First-principles data

Compound & Space group & System & Theory & Remark & Atomic volume [Å3/atom] & expt. \\
\hline
SnSi11 & P3m1 & (0001) biaxial strain, ε = -2.25% & PET-OMat-S (machine-learned potential) & - & 21 & - \\
Ga4CaBaO8 & Imm2 & (001) biaxial strain, ε = +2% & PET-OMAD-S (machine-learned potential) & - & 14 & unstrained Ga4CaBaO8 (Imm2): volume = 14.01 Å³/atom (293 K, diffraction) \\
NbTaCN & R3m & - & PET-OMAD-S (machine-learned potential) & - & 11 & - \\
CoRu & Cmmm & - & PBE & - & 13 & - \\
Co16Ta6GeSi6 & Fm-3m & - & PBE & - & 12 & - \\
CoAl2 & Cmmm & at 5 GPa & LDA & - & 12 & - \\
Fe2Ba3O5 & Immm & - & PBE+U & - & 17 & - \\
RuRhCo2 & Cmmm & +0.8% biaxial strain in the (001) plane & PBEsol & - & 12 & - \\
TiGe & F-43m & - & LDA & - & 23 & - \\
TiSiN2O & Cc & - & MACE-MPA-0+D3(BJ) (machine-learned potential) & doubtful: it relaxed to a cell whose proportions differ from the given one's by over 8% & 13 & - \\
BiSbSe3 & Immm & - & MACE-MPA-0 (machine-learned potential) & - & 28 & - \\
CsCl-type RhMg & - & - & SCAN & - & 15 & volume = 14.88 Å³/atom (diffraction) \\
Zr4CN3 & Cmmm & uniaxial strain ∥ [001]: -2% & PBE & - & 12 & - \\
MnCd2O4 & Fmmm & at 5 GPa & PBEsol & - & 11 & - \\
In3Ag2Au3Pd4 & P-3m1 & - & r2SCAN & - & 17 & - \\
LaMnSi2O7 & Cmme & - & PBE+U & - & 12 & - \\
Sb4N5 & I4/m & - & PBE & - & 15 & - \\
CoNi2GeAl2 & P4mm & uniaxial strain ∥ [110]: -2.4% & PBE & - & 12 & - \\
Al4Ni2PtCo & I4/mmm & - & PBE & - & 13 & - \\
Zn3MgS4 & Pm & Pm configuration, 33% heteroatomic pairs & SevenNet-l3i5+D3(BJ) (machine-learned potential) & - & 20 & - \\
tetragonal Nb4N3 & - & - & PBEsol & - & 12 & - \\
MgPbF6 & P4/mmm & at 3 GPa & PBEsol & - & 17 & MgPbF6 (R-3) at ambient pressure: volume = 13.88 Å³/atom (diffraction) \\
fluorite-type CoSi2 & Fm-3m & - & PBE & - & 13 & volume = 12.87 Å³/atom (diffraction) \\
CuInO2 & P4mm & - & SevenNet-0 (machine-learned potential) & - & 14 & CuInO2 (R-3m): volume = 13.60 Å³/atom (diffraction) \\
GaInSc2O6 & P-3m1 & (0001) biaxial strain, ε = +1.6% & PBEsol & - & 12 & - \\
Ti3Pt3GeSi2 & P-62m & - & PBEsol & - & 15 & - \\
AlIn2As3 & I-4m2 & uniaxial strain ∥ [110]: -2% & PBEsol & - & 26 & - \\
Li6SiWTe8 & P-42m & (001) biaxial strain, ε = -1.6% & PET-MAD-S 1.6 (machine-learned potential) & - & 35 & - \\
CdSc3C & Pm-3m & - & SCAN & - & 19 & - \\
Ru2GeSi & P4/mmm & - & PBE & - & 13 & - \\
Ru7Nb5TaTi & Amm2 & uniaxial strain ∥ [100]: -2% & PBE & - & 16 & - \\
alpha-LiAlO2 & R-3m & - & PET-OMat-S (machine-learned potential) & - & 8 & LiAlO2 (P41212): volume = 10.43 Å³/atom (345 K, diffraction) \\